We ran r2SCAN on ordered Hf0.5Zr0.5 (space group P-6m2, no. 187) ((0001) biaxial strain, ε = +1%) and found that its mean atomic volume is 23 A^3/atom.
We ran PBEsol on GaLuO3 (space group R3) and found that its mean atomic volume is 12 A^3/atom.
We ran vdW-DF-C09 on InSi2SbO8 (space group I-4m2) and found that its mean atomic volume is 11 A^3/atom.
When Al4AsP3 (space group P-43m) (+0.75% biaxial strain in the (111) plane) is calculated with MACE-MPA-0 (machine-learned potential), the mean atomic volume is 22 A^3/atom.
We ran LDA on TiNi (space group P-6m2, no. 187) (pressure: 7.5 GPa) and found that its mean atomic volume is 12 A^3/atom. Experiment gives TiNi (P21/m) at ambient pressure a volume of 13.68 Å³/atom (diffraction).
We ran PBEsol on SnSi2Ge3 (space group C222) (-1% biaxial strain in the (001) plane) and found that its mean atomic volume is 23 A^3/atom.
When HgZnSe2 (space group R3m) is calculated with PBE+D3(BJ)+U, the mean atomic volume is 26 A^3/atom.
We ran GFN1-xTB (tight binding) on NbRu3O8 (space group R-3, no. 148) (-2.4% axial strain in the [1-100] direction) and found that its mean atomic volume is 10 A^3/atom.
We ran rev-vdW-DF2 on Sn2Si4C5Ge (space group P3m1, no. 156) ((0001) biaxial strain, ε = -3%) and found that its mean atomic volume is 13 A^3/atom.
We ran r2SCAN on HfZrNb2O8 (space group C222, no. 21) and found that its mean atomic volume is 14 A^3/atom.
We ran MS2 on LaAlZrO5 (space group Amm2, no. 38) (pressure: 6 GPa) and found that its mean atomic volume is 15 A^3/atom.
When ordered Sn1.5Ge0.5C (space group P3m1, no. 156) is calculated with MACE-MPA-0 (machine-learned potential), the mean atomic volume is 20 A^3/atom.
When NaMnO2 (space group P-1) is calculated with PBE, the mean atomic volume is 11 A^3/atom. Experimentally, NaMnO2 (C2/m) has a volume of 10.70 Å³/atom (diffraction).
We ran GFN1-xTB (tight binding) on SnCSi6 (space group R3m, no. 160) and found that its mean atomic volume is 20 A^3/atom.
We ran PET-OMat-S (machine-learned potential) on PdTeSe (space group C2/m, no. 12) (-0.75% axial strain in the [010] direction) and found that its mean atomic volume is 23 A^3/atom.
We ran PBE on ordered Hf0.25Ti0.75O2 (space group C2/m, no. 12) ((001) biaxial strain, ε = +2.4%) and found that its mean atomic volume is 11 A^3/atom.
We ran MACE-MPA-0 (machine-learned potential) on Cd3S2Se (space group Cm, no. 8) ((100) biaxial strain, ε = -1.5%) and found that its mean atomic volume is 27 A^3/atom.
We ran PBEsol on ordered TaAs1.5P0.5 (space group Cm, no. 8) (-1% axial strain in the [001] direction) and found that its mean atomic volume is 17 A^3/atom.
We ran PBE on ordered W0.5Mo0.5O3 (space group Cmmm, no. 65) and found that its mean atomic volume is 15 A^3/atom.
When Ge6SeTe5 (space group Cm, no. 8) ((001) biaxial strain, ε = -2%) is calculated with r2SCAN, the mean atomic volume is 27 A^3/atom.
When YAl3In2N6 (space group P3m1, no. 156) is calculated with r2SCAN, the mean atomic volume is 11 A^3/atom.
When Heusler MnNi2Ge (space group Fm-3m) (+1.5% uniaxial strain along [001]) is calculated with PET-OMat-S (machine-learned potential), the mean atomic volume is 12 A^3/atom.
We ran PBEsol on Mg2CdZnO4 (space group R-3m) and found that its mean atomic volume is 10 A^3/atom.
When 3C-SiC ((001) biaxial strain, ε = +4.5%) is calculated with GFN1-xTB (tight binding), the mean atomic volume is 12 A^3/atom. When unstrained SiC (F-43m) is measured, the volume is 10.35 Å³/atom (diffraction).
We ran PET-OMat-S (machine-learned potential) on Ga5AlP6 (space group P3m1) and found that its mean atomic volume is 21 A^3/atom.
We ran PET-OMat-S (machine-learned potential) on TiTa3NbC5 (space group R3m, no. 160) (-1% axial strain in the [0001] direction) and found that its mean atomic volume is 11 A^3/atom.
When Sn2GeSi (space group C2/m) is calculated with LAK, the mean atomic volume is 29 A^3/atom.
We ran SevenNet-l3i5 (machine-learned potential) on Ga3PAs2 (space group I-4m2, no. 119) and found that its mean atomic volume is 23 A^3/atom.
When Ti3W2VN6 (space group Amm2, no. 38) is calculated with PET-OMat-S (machine-learned potential), the mean atomic volume is 10 A^3/atom.
When InGaSc2N4 (space group R3m, no. 160) ((0001) biaxial strain, ε = +3%) is calculated with PBE, the mean atomic volume is 15 A^3/atom.
When ordered InAs0.75P0.25 (space group P-43m, no. 215) is calculated with PW91, the mean atomic volume is 29 A^3/atom.
When rock-salt SrSe is calculated with PBEsol+D3, the mean atomic volume is 29 A^3/atom. When it is measured, the volume is 30.23 Å³/atom (diffraction).